ScTaO4 in P-4m2, at 5 GPa | LAK (remark: doubtful) | electron effective mass 0.73 m_e
ZnIn2GeO6 in I4/m | r2SCAN+rVV10 | electron effective mass 0.28 m_e
Ba3PbTi2O9 in P4mm, under 15 GPa | WC | electron effective mass 0.31 m_e
Zn2SnO4 in Pbam, +0.5% biaxial strain in the (001) plane | LAK | electron effective mass 0.23 m_e [observed: unstrained Zn2SnO4 (Fd-3m): electron mass = 0.23 m_e]
HgSbSe2S, two-dimensional (2D) nanosheet | PBEsol | electron effective mass 0.14 m_e
Li2HOCl in Pnma | PBEsol | electron effective mass 0.57 m_e
BST50 in P4mm, +0.8% uniaxial strain parallel to [110] | PBEsol | electron effective mass 0.57 m_e
thortveitite-type magnesium pyroarsenate in C2/m, +1% uniaxial strain parallel to [100] | WC | electron effective mass 0.39 m_e
BaSrHf2O6 in Pmm2, under 3 GPa | PBEsol | electron effective mass 0.45 m_e
anatase hafnia | PBEsol | electron effective mass 0.58 m_e
cubic cesium cadmium chloride in Pm-3m | RPBE | electron effective mass 0.25 m_e
TlInClBr in P4mm, +2% axial strain along [001] at fixed cross-section | LDA | electron effective mass 0.16 m_e
Sn3ZnO4 in R3m, at 2 GPa | LDA | electron effective mass 0.66 m_e
WMo3Se3Te5 in P3m1, sheared by +1.12% between the [1-100] and [0001] axes | rev-vdW-DF2 | electron effective mass 0.46 m_e
tetragonal bismuth oxide bromide, +1.5% uniaxial strain parallel to [100] | optB88-vdW | electron effective mass 0.37 m_e
Zr2S3Se, two-dimensional (2D) nanosheet, biaxial in-plane strain ε = +0.8% | LDA (VWN) (remark: doubtful) | electron effective mass 1.73 m_e
Ag2AlGaTe4 in I-4 | r2SCAN | electron effective mass 0.11 m_e
Bi2CdS4 in I-42d | revPBE | electron effective mass 0.23 m_e
YLuAl2O6 in P-3m1, +0.8% biaxial strain in the (10-10) plane | PBE | electron effective mass 0.38 m_e
In4Al4As3Sb5 in Pmm2 | PBEsol (remark: doubtful: the gap is so narrow that the bands may be inverted) | electron effective mass 0.03 m_e
SrBiSbO6 in P312, under 5 GPa | PBEsol | electron effective mass 0.42 m_e
Ga6Al2PAs7 in P3m1 | PBEsol | electron effective mass 0.07 m_e
LuTeF in R-3m | PBE | electron effective mass 0.35 m_e
TiCo3O6 in R3 | PBE (remark: doubtful: the gap is so narrow that the bands may be inverted) | electron effective mass 3.11 m_e
Ba3TiO5 in I4/mcm | GLLB-SC | electron effective mass 1.34 m_e
HfGe2SiO8 in C2/m | PBEsol | electron effective mass 0.35 m_e
Na2HgO2 in I4/mmm | PBE | electron effective mass 0.55 m_e
RbCuPb2Cl6 in P4/mmm | LDA | electron effective mass 0.43 m_e
β-bismuth monoiodide | LDA | electron effective mass 0.16 m_e [observed: electron mass = 0.15 m_e (2.6e+18 carriers per cm³, in the basal plane, Shubnikov-de Haas cyclotron mass)]
yttrium niobate in I4_1md | PBE (remark: doubtful) | electron effective mass 2.77 m_e
LiNbS3 in R3c, +1.5% biaxial strain in the (0001) plane | PBE (remark: doubtful: the result may have an error that comes from the set-up or the analysis) | electron effective mass 0.56 m_e
GaAl3N4 in P3m1 | LDA | electron effective mass 0.28 m_e